Computed values

When CsTlMnCl4Br2 in No. 119 is calculated with PET-OMat-S (machine-learned potential), the volume is 31.4 Å³/atom. When CsCl-type VRu is calculated with PET-OMat-S (machine-learned potential), the bulk modulus K is 227 GPa. We ran HSE12s on Ni7CuN2 in P4/mmm (on the lattice of Mn7CuN2) and found that its theoretical VBM–CBM gap is 0.00 eV. When wurtzite-derived Mg2PN3 is calculated with DFT-HSE06, the theoretical minimum direct band gap is 5.846 eV. We ran DFT-HSE06 on Cd5ZnS2Te4 in Cm (+3% biaxial strain in the (001) plane, other dimensions held) and found that its theoretical minimum direct band gap is 1.221 eV and its mean in-plane stress (negative in compression) is 2.810 GPa. We ran DFT-r2SCAN on RuNiPt5Al in No. 25 and found that its formation energy per atom is -0.24 eV/atom. When WCoCu in No. 107 is calculated with DFT-PBEsol (remark: doubtful: two programs disagree under PBEsol), the extinction coefficient κ (λ = 589 nm) is 3.164 and the extinction coefficient κ (λ = 193 nm) is 2.293. When Rb2K2ZnP2 in No. 166 is calculated with M06-2X, the theoretical VBM–CBM gap is 2.94 eV. When SnGeO4 in No. 65 (biaxially strained by +1.2% in the (100) plane) is calculated with CHGNet 0.3.0+D3(BJ) (machine-learned potential), the E_strain is 3.589 meV/atom and the mean in-plane stress (negative in compression) is 4.337 GPa. When Cs2KVBr6 in No. 225 (at the lattice parameters of Cs2KVCl6) is calculated with DFT (LDA), the magnetization M is 0.20 μB/atom. When Sr2CuGaO3S in No. 129 (sheared by +5.4% between the [001] and [110] axes) is calculated with MGGAC, the theoretical minimum direct band gap is 1.473 eV. In experiments on unstrained Sr2CuGaO3S (P4/nmm), the band gap is 2.43 eV (powder, diffuse reflectance). When Ne in No. 225 is calculated with rVV10, the me* is 0.77 m_e. Experimentally, Ne (solid, Fm-3m) has an electron mass of 0.5 m_e (from Wannier series of Xe impurity, impurity exciton spectra). We ran PET-OMat-S (machine-learned potential) on Ca2Mg3Cu2 in No. 12 and found that its formation energy per atom is -0.13 eV/atom. We ran SCAN+rVV10 on Ti2SiGeO8 in No. 119 and found that its me* is 3.39 m_e. When Ni3PdPt4Bi8 in No. 164 is calculated with DFT-PBEsol, the volume is 21.2 Å³/atom. When CClSb in I4mm (at 1.5 GPa) is calculated with HSE06+D3, the a-axis lattice constant is 5.182 Å, the c-axis lattice parameter is 7.034 Å, the ρ is 2.975 g/cm^3, the average nearest-neighbor distance ⟨dNN⟩ is 1.701 Å and the average first-shell bond length around the Sb site is 1.855 Å. When Na2MgGeS4 in I-42m is calculated with DFT (LDA), the formation energy per atom is -1.07 eV/atom. We ran PBEsol+DMFT on Fe2CoNi in No. 139 and found that its highest long-lived on-site d-electron moment in the paramagnetic (PM) phase is 1.851 Bohr magnetons and its instantaneous d-shell moment (maximum over sites) is 2.392 Bohr magnetons. When Ti3W3C4 in P3m1 is calculated with DFT (LDA), the DOS near EF (about ±0.2 eV) is 0.726 states/eV per atom. When FePt6Cu in No. 123 is calculated with PET-OMat-S (machine-learned potential), the volume is 14.8 Å³/atom. When C6H16O14 in No. 2 (under 8 GPa pressure) is calculated with rVV10, the me* is 0.69 m_e. We ran PET-OMAD-S (machine-learned potential) on BaSrPt2Ge6 in No. 38 (remark: without LO-TO splitting) and found that its top zone-centre optical mode is 237 1/cm. When Ta4Fe3 in No. 191 is calculated with AM05, the DOS near EF (about ±0.2 eV) is 0.861 states/eV per atom, the spin polarization near EF is -2.14 % and the largest local magnetic moment (spin contribution) is 1.526 Bohr magnetons. When Fe5CoNi in Cm (-3% biaxial strain in the (100) plane) is calculated with GAM, the magnetization M is 2.39 μB/atom.